FeTi2Si2 (No. 127), (100)-plane biaxial strain: +1.5%, cell clamped out of plane
functional: DFT (r2SCAN)
calculated electronic band gap: 0.00 eV

Sr5PbTe6 (P-31m)
functional: r2SCAN0
calculated electronic band gap: 3.59 eV

Mn2Pt10AsP (I4/mmm), no spin
functional: TPSS
calculated electronic band gap: 0.00 eV

Hf3Zr3PtLi (R3)
functional: DFT-PBEsol
calculated electronic band gap: 0.00 eV

C18H16S2 (P21/c)
functional: RS-DDH
calculated electronic band gap: 4.67 eV

cubic perovskite PbTiO3
functional: sX-LDA
calculated electronic band gap: 2.67 eV

Hf4NbMoSe6Te6 (P1)
functional: hybrid DFT (HSE06)
calculated electronic band gap: 0.00 eV

Cs2CuIrCl6 (No. 225)
functional: r2SCAN0
calculated electronic band gap: 3.12 eV

W2Fe3Sb (No. 194)
functional: PBEsol+DMFT
calculated electronic band gap: 0.00 eV

Cs2NaMnH6 (P-3m1), -3% biaxial strain in the (0001) plane
functional: hybrid DFT (HSE06)
remark: doubtful: the k-points may have missed a band edge, or a crossing of bands
calculated electronic band gap: 2.72 eV

zinc blende CdSe (No. 216)
functional: DFT (LDA)
calculated electronic band gap: 0.27 eV
experimental value: band gap 1.7 eV (zincblende, 300 K)

LaSc3As4Se4 (No. 6), keeping the LaSc3As4Te4 lattice
functional: DFT (r2SCAN)
calculated electronic band gap: 0.39 eV

CaMgMo2N6 (No. 1)
functional: DFT-PBEsol
remark: doubtful: it relaxed to a cell whose proportions differ from the given one's by over 8%
calculated electronic band gap: 0.32 eV

RaBi2O6 (No. 162)
functional: hybrid DFT (HSE06)
calculated electronic band gap: 2.75 eV

BeTl2GeTe4 (No. 121), 100% unlike-species pairs, I-42m ordering
functional: Hartree-Fock
calculated electronic band gap: 5.39 eV

Hf3Rh2AuAl3 (No. 189)
functional: hybrid DFT (HSE06)
calculated electronic band gap: 0.00 eV

NbNO2F6 (No. 12)
functional: MN15-L
calculated electronic band gap: 5.05 eV

Ba2GaTaO6 (No. 225)
functional: DFT-PBEsol
calculated electronic band gap: 3.94 eV

SnCdSeTe (No. 160)
functional: hybrid DFT (HSE06)
calculated electronic band gap: 0.00 eV

NdSBr (No. 129)
functional: hybrid DFT (HSE06)
calculated electronic band gap: 1.53 eV

Ga2SeTe2 (No. 160)
functional: hybrid DFT (HSE06)
calculated electronic band gap: 0.00 eV
experimental value: Ga2SeTe2 (defect zincblende with ordered vacancy planes, F-43m): band gap 1.22 eV (optical transmission and reflectance)

AuAg4CuSn4 (No. 6), -0.5% (100) biaxial strain
functional: DFT (r2SCAN)
calculated electronic band gap: 0.00 eV

HfRhP (No. 62), +1.5% (001) biaxial strain
functional: DFT-PBEsol
calculated electronic band gap: 0.00 eV

Zr2Pb (No. 140)
functional: OFR2
calculated electronic band gap: 0.00 eV

AuSnSb (No. 215)
functional: hybrid DFT (HSE06)
calculated electronic band gap: 0.00 eV

C6H7FO3 (P1), at 2 GPa
functional: rVV10
calculated electronic band gap: 4.73 eV

vacancy-ordered double perovskite Rb2PtCl6 (Fm-3m), +1% biaxial strain in the (001) plane, other dimensions held
functional: DFT (r2SCAN)
calculated electronic band gap: 2.17 eV

C6H11NSe5 (P1), at 4 GPa
functional: HSE06+D3
calculated electronic band gap: 2.08 eV

Hf2CN (No. 141)
functional: hybrid DFT (HSE06)
calculated electronic band gap: 0.00 eV

Mn5Ga2Ge (No. 119), -1% (001) biaxial strain
functional: hybrid DFT (HSE06)
remark: not the ground state
calculated electronic band gap: 0.00 eV

Ru3Ir2PdNi6 (No. 25)
functional: DFT (r2SCAN)
calculated electronic band gap: 0.00 eV

CsPbI3 (No. 63), -0.8% (001) biaxial strain
functional: hybrid DFT (HSE06)
calculated electronic band gap: 3.09 eV